When Ba2ZrTiO6 [P4/mmm] (-3% uniaxial strain along [110]) is calculated with PBEsol, the E_strain is 11.95 meV atom⁻¹ and the uniaxial stress σ (positive in tension) is -9.672 GPa. When ordered Mg0.5Zn0.5O [No. 166] is calculated with HSE06@PBE, the calculated energy band gap is 4.46 eV. Measurements on Mg0.5Zn0.5O (alloy) find a band gap of 4.5 eV (film). When ZnP2O6 [No. 15] (+4.5% shear deformation between [001] and [010]) is calculated with RPBE, the calculated energy band gap is 4.96 eV. We ran PET-OMat-S (machine-learned potential) on Sr3Hf3In2C2 [P-4m2] and found that its lowest optical-branch frequency at the BZ center (negative for an imaginary mode) is -300.2 cm⁻¹. We ran PBEsol on α-Zr2N2S (under biaxial strain of -1.2% in the (11-20) plane) and found that its volume per atom is 14.1 A^3/atom. Experimentally, unstrained Zr2N2S (P-3m1) has a volume of 14.43 Å³/atom (diffraction). When HfSnTe4 [No. 82] is calculated with PBE, the me* is 0.60 m₀. When BaSrTi2O6 [No. 99] (uniaxial [100] strain of -1.2%) is calculated with rigid-ion Morse (force field), the lowest optical-branch frequency at the BZ center (negative for an imaginary mode) is 117.6 cm⁻¹. We ran PBE on Bi2Ga2AlN5 [No. 119] (in the In2Ga2AlN5 lattice) and found that its D(EF) is 0.241 states/eV per atom. When SrPbTiSnO6 [No. 25] (under biaxial strain of -1.5% in the (001) plane) is calculated with LDA (remark: doubtful), the me* is 1.44 m₀. When TiMo [Cmmm] is calculated with SevenNet-0 (machine-learned potential), the volume per atom is 16.1 A^3/atom. When ordered Cd0.5Zn0.5S [No. 156] is calculated with PBEsol, the static dielectric constant is 9.4. We ran r2SCAN on InGa2P2As [Cm] and found that its length of lattice vector a is 13.27 Å, its lattice constant b is 4.001 Å, its c-axis length is 5.687 Å, its crystal density is 4.755 g/cm³, its average nearest-neighbor distance is 2.405 Å and its β (conventional cell) is 115.2 deg.